Simulation summary

formula & symmetry & case & theory & remark & result & experimental value \\
\hline
F6 Sn1 Tl2 & P-3m1, #164 & - & DFT-PBE & - & V/N 18.2 A^3/atom & - \\
K1 Li1 O2 & P6_3/mmc, #194 & - & HSE06@PBE & - & calculated bandgap energy 4.53 eV & - \\
erniggliite (Tl2As2SnS6) & - & biaxially strained by +2.4% in the (0001) plane & DFT-PBE & - & V/N 27.8 A^3/atom & unstrained Tl2As2SnS6 (P-3): volume 25.17 Å³/atom (diffraction) \\
Hf1 O4 Si1 & Pmc2_1, #26 & - & DFT-PBE & - & hole eff. mass (directional harmonic avg.) 3.259 mₑ & - \\
O8 Si3 Sn1 & R3m, #160 & P = 1.5 GPa & HSE06@PBE & - & calculated bandgap energy 5.02 eV & - \\
LiBPbO4 & I-4 & - & DFT-PBEsol & - & calculated bandgap energy 1.41 eV & - \\
O6 Pb1 Sr1 Zr2 & Pmm2, #25 & cell parameters taken from CaPbZr2O6 & DFT-PBE & - & calculated bandgap energy 3.53 eV & - \\
Mo1 Nb1 Ni1 W1 & F-43m, #216 & - & MACE-MPA-0 (machine-learned potential) & - & incompressibility 233 GPa & - \\
CoNi3O4 & Cmmm & +3% uniaxial strain along [001] & r2SCAN+rVV10 & - & magnetic moment 1.12 μB per atom & - \\
In1 N2 Sc1 & C2/m, #12 & - & DFT-PBEsol & - & lattice parameter a 16.73 angstrom; b 3.231 angstrom; lattice parameter c 5.590 angstrom; volumetric mass density 6.540 g/cm³; mean nearest-neighbour (NN) spacing 2.261 angstrom; β angle of the conventional unit cell 108.7 degrees & - \\
Br6 K2 Sn1 & P4/mnc, #128 & - & LAK & - & V/N 32.8 A^3/atom & - \\
Se2 Ti1 & - & 2D sheet, -1.5% in-plane biaxial strain & vdW-DF-cx & without LO-TO splitting & ω_max(Γ) 306 cm⁻¹ & - \\
rock-salt ScN & Fm-3m & +2.4% uniaxial strain along [110], other dimensions held & DFT (LDA) & - & D(E) averaged from about 0.2 eV below to about 0.2 eV above EF 0.035 states/eV per atom; ΔE vs. the undeformed cell 8.287 meV per atom; σ_uniaxial (tensile > 0) 10.31 GPa & - \\
Li2TaNbO6 & Pmm2 & - & SevenNet-l3i5 (machine-learned potential) & - & V/N 12.9 A^3/atom & - \\
Cd1 Te2 Zn1 & P3m1, #156 & - & DFT-PBEsol & without LO-TO splitting & ω_max(Γ) 176 cm⁻¹ & - \\
Mo3SiC4 & P-43m & on the lattice of Sn3SiC4 & DFT-PBE & - & D(E) averaged from about 0.2 eV below to about 0.2 eV above EF 0.782 states/eV per atom & - \\
Si2 Ti1 V1 & Pmmm, #47 & - & DFT (LDA) & without LO-TO splitting & ω_max(Γ) 439 cm⁻¹ & - \\
wurtzite ZnO & P63mc & +1.2% uniaxial strain along [0001] & CHGNet 0.3.0 (machine-learned potential) & without LO-TO splitting & ω_max(Γ) 484 cm⁻¹ & ZnO (P63mc): highest zone-centre phonon 552 cm⁻¹ (the silent B1 mode, at 10 K, by inelastic neutron scattering, on a single crystal) \\
1T-HfS2 & - & shear strain of +0.75% between the [1-100] and [0001] directions & PBE+D3(BJ) & - & mean nearest-neighbour (NN) spacing 2.536 angstrom; shortest S nearest-neighbour distance 2.536 angstrom; maximum first-shell bond length around sulfur 2.536 angstrom & - \\
In1 N3 Sc1 Y1 & Cm, #8 & shear strain of +3% between the [001] and [010] directions & DFT (LDA) & - & conduction-band effective mass 0.35 mₑ & - \\
K2NiF4 & I4/mmm & +1.12% shear strain between [100] and [001] & SevenNet-l3i5 (machine-learned potential) & - & ΔE vs. the undeformed cell 0.100 meV per atom; tangential stress 0.183 GPa & - \\
fluorite-type CoSi2 & Fm-3m, #225 & uniaxial [110] strain of +1.5% & GFN1-xTB (tight binding) & - & lowest zone-center optical phonon frequency (negative if imaginary) 293.0 cm⁻¹ & - \\
Bi1 K1 Mg1 & P4/nmm, #129 & - & PET-OMat-S (machine-learned potential) & - & lowest zone-center optical phonon frequency (negative if imaginary) 50.77 cm⁻¹ & - \\
KCu2VSe4 & Ama2 & -3% biaxial strain in the (100) plane & DFT-PBE & - & conduction-band effective mass 2.51 mₑ & - \\